Simulation summary

| compound | symmetry | system | functional | remark | result | measured |
|---|---|---|---|---|---|---|
| AlAs | I-4m2 | - | GFN1-xTB (tight binding) | - | atomic volume 21.7 Å³/atom | AlAs (F-43m): volume = 22.67 Å³/atom (diffraction) |
| KLaTi2O6 | I-42m | - | r2SCAN | doubtful | average electron effective mass 1.13 m0 | - |
| ordered W0.5Mo0.5Si2 | Cmme | (110) face, 3.9 Å thick film | rSCAN | doubtful: it includes the strain energy of another functional's geometry | surface energy 2.48 J m⁻² | - |
| trirutile CoSb2O6 | - | - | SevenNet-l3i5 (machine-learned potential) | - | atomic volume 11.7 Å³/atom | volume = 11.14 Å³/atom (diffraction) |
| ordered Cd0.5Zn0.5Cl2 | - | isolated sheet | PBE | - | formation enthalpy -1.10 eV atom⁻¹ | - |
| SnO2 | P3121 | (10-10) surface, 7.6 Å film | HSE06@PBE | - | computed minimum direct band gap 2.842 eV | bulk SnO2 (P42/mnm): band gap = 3.6 eV (bulk) |
| YScAlN3 | P3m1 | C-on-N substitution (next to 3 Sc and 3 Y), substitution level 1/12 | MACE-MPA-0+D3(BJ) (machine-learned potential) | - | substitution energy E_sub 3.96 eV | - |
| Zr2N | P42/mnm | (100) surface, 5.4 Å film | r2SCAN | - | computed energy gap 0.00 eV | - |
| MoSiC2 | P63mc | - | PET-OMat-S (machine-learned potential) | without LO-TO splitting | highest Γ-point phonon frequency 762 cm^-1 | - |
| 2H-SiC | P63mc | - | PBEsol | - | formation enthalpy -0.27 eV atom⁻¹ | SiC (cubic, beta, F-43m): formation enthalpy = -65.3 kJ/mol (298.15 K) |
| zircon-type ZrSiO4 | - | (110) face, 4.7 Å thick film | r2SCAN | - | EA 3.73 eV | - |
| VCrO2Cl2 | - | isolated sheet | PBEsol | - | computed energy gap 0.00 eV | - |
| RbK3Hg2O4 | Amm2 | - | PBE | doubtful: it includes the strain energy of another functional's geometry | energy of mixing ΔE_mix (reference states: K2HgO2 and Rb2HgO2, both in space group I4/mmm) 6.986 meV atom⁻¹ | - |
| PbSnO2 | R3m | (11-20) surface, 7.6 Å film | HSE06@PBE | - | IP 5.16 eV | - |
| alpha-KHF2 | I4/mcm | - | PBEsol | - | direction-averaged optical dielectric constant 1.939; direction-averaged n(0) 1.392; optical anisotropy Δn (ne − no) -0.024 | refractive index = 1.327 (at 589 nm, least principal value) |
| SnSi5C6 | P3m1 | neutral H interstitial defect, 48-site supercell, all Δμ = 0 relative to the elemental phases | PBEsol | doubtful: it includes the strain energy of another functional's geometry | E_form 1.71 eV | - |
| Ni2InBi | Pmn21 | (100) surface, 4.1 Å film | PBE | - | near-Fermi-level density of states (DOS, window half-width ≈ 0.2 eV) 0.806 states/eV per atom | - |
| ordered KCl0.5Br0.5 | R-3m | (11-20) face, 9.2 Å thick film | PBE | - | average nearest-neighbor distance ⟨dNN⟩ 3.122 Å; slab thickness d between the centres of the outermost atoms 7.112 Å; separation of the closest pair of atoms 3.073 Å | - |
| ordered InSe0.5S0.5 | P-6m2 | Te-on-Se substitution, substitution level 1/8 | HSE06@PBE | - | computed widest DOS gap near the Fermi level EF 1.174 eV; computed electronic gap between occupied and empty levels 1.174 eV | - |
| PdCu7 | Pmmm | neutral Cu-on-Pd antisite, calculated in a cell of 32 atoms | WC | - | near-Fermi-level density of states (DOS, window half-width ≈ 0.4 eV) 0.286 states/eV per atom | - |
| Ru2CoAl3 | Cmmm | neutral Al vacancy (14-fold site), calculated in a cell of 24 atoms | PBEsol | doubtful | near-Fermi-level density of states (DOS, window half-width ≈ 0.4 eV) 0.857 states/eV per atom | - |
| Li2AgAl | F-43m | Pb-on-Al substitution, substitution level 1/8 | PW91 | - | substitution energy E_sub 0.09 eV | - |
| InGaScAlO6 | R3 | - | PBE | doubtful: it includes the strain energy of another functional's geometry | energy of mixing ΔE_mix (reference states: InGaAl2O6 and InGaSc2O6, both in space group R3) -2.526 meV atom⁻¹ | - |
| 1T-TaS2 | - | - | PBE+D3(BJ) | - | formation enthalpy -1.17 eV atom⁻¹ | TaS2 (phase not stated): formation enthalpy = -84.6 kcal/mol, or -1.22 eV/atom (298 K) |